rVV10 gives hexagonal Ti2Ga (space group P63/mmc, #194) a formation enthalpy of -0.36 eV per atom. Experimentally, it has a formation enthalpy of -117 kJ/mol, or -0.404 eV per atom (give or take 0.015, by high-temperature direct synthesis calorimetry). revTPSS predicts that ReB4 (space group P63/mmc) has a formation enthalpy of -0.20 eV per atom. rVV10 gives orthorhombic Mg2Cu (space group Fddd, #70) a formation enthalpy of -0.11 eV per atom. Experiment gives it a formation enthalpy of -29.5 kJ/mol (orthorhombic, 298 K). r²SCAN+D3 predicts that MAX-phase Ti2GaN has a formation enthalpy of -1.37 eV per atom. r²SCAN gives Ag5SbS4 (space group Cmc21) a formation enthalpy of -0.18 eV per atom. rev-vdW-DF2 gives kagome Fe3Sn2 a formation enthalpy of 0.00 eV per atom. PET-OMATPES (a learned potential that was trained on r²SCAN), at its own relaxed structure and not DFT's predicts that Co2TiSi (space group Fm-3m) has a formation enthalpy of -0.70 eV per atom. When it is measured, the formation enthalpy is -245.6 kJ/mol (powder, 298 K, high-temperature direct synthesis calorimetry). RPA gives WOF4 (space group P-1) (on the r2SCAN+rVV10 structure) a formation enthalpy of -2.55 eV per atom. Experimentally, WOF4 (C2/m) has a formation enthalpy of -1407 kJ/mol (298 K). HSEsol gives tetragonal Fe3P (space group I-4, #82) a formation enthalpy of -0.26 eV per atom. Experiment gives it a formation enthalpy of -163 kJ/mol (298 K). r²SCAN0 predicts that orthorhombic CsLiSO4 (space group Pnma, #62) has a formation enthalpy of -2.10 eV per atom. revPBE+D3 predicts that gamma′-Ni3Al (space group Pm-3m, #221) has a formation enthalpy of -0.47 eV per atom. Experimentally, Ni3Al (Pm-3m) has a formation enthalpy of -37.5 kcal/mol, or -0.407 eV/atom (L1_2). vdW-DF2 gives tetragonal HfAu (space group P4/nmm, #129) a formation enthalpy of -0.51 eV per atom. optB86b-vdW gives tetragonal HgIn2Se4 (space group I-4, #82) a formation enthalpy of -0.42 eV per atom. r²SCAN+rVV10 predicts that L12 ThRh3 has a formation enthalpy of -0.73 eV per atom. When it is measured, the formation enthalpy is -321.7 kJ/mol (cubic, 298 K). revPBE predicts that C14 YOs2 (space group P63/mmc, #194) has a formation enthalpy of -0.29 eV per atom. As measured, YOs2 (P63/mmc) has a formation enthalpy of -74.4 kJ/mol (powder, direct synthesis calorimetry at 1473 K). GGA-PBEsol gives orthorhombic KIn(TeO3)2 (space group Pnma, #62) a formation enthalpy of -1.39 eV per atom. rev-vdW-DF2 gives rhombohedral CrF3 (space group R-3c, #167) a formation enthalpy of -2.73 eV per atom. In experiments on it, the formation enthalpy is -266 kcal/mol (298 K). GGA-PBEsol gives Heusler Ni2VSn a formation enthalpy of -0.15 eV per atom. r²SCANh predicts that hexagonal Sc5Si3 (space group P63/mcm, #193) has a formation enthalpy of -0.82 eV per atom. When Sc5Si3 (P63/mcm) is measured, the formation enthalpy is -719.1 kJ/mol (solute-solvent drop calorimetry at 1473 K). rev-vdW-DF2 predicts that cubic Laves phase TaCo2 has a formation enthalpy of -0.24 eV per atom. LDA gives ScAu2 (space group I4/mmm) a formation enthalpy of -0.89 eV per atom. As measured, ScAu2 (I4/mmm) has a formation enthalpy of -250.2 kJ/mol (high-temperature direct synthesis calorimetry). r²SCAN+D4 predicts that AlH3 (space group R-3c) has a formation enthalpy of -0.08 eV per atom. As measured, it has a formation enthalpy of -2.75 kcal/mol (hexagonal, 298 K). vdW-DF-cx predicts that α-Cd3P2 (space group P42/nmc, #137) has a formation enthalpy of -0.02 eV per atom. Measurements on it find a formation enthalpy of -27.4 kcal/mol (298 K). r²SCAN+U predicts that orthorhombic MgCr2O4 (space group Cmcm, #63) has a formation enthalpy of -2.52 eV per atom. When MgCr2O4 (Fd-3m) is measured, the formation enthalpy is -1784.1 kJ/mol (298 K).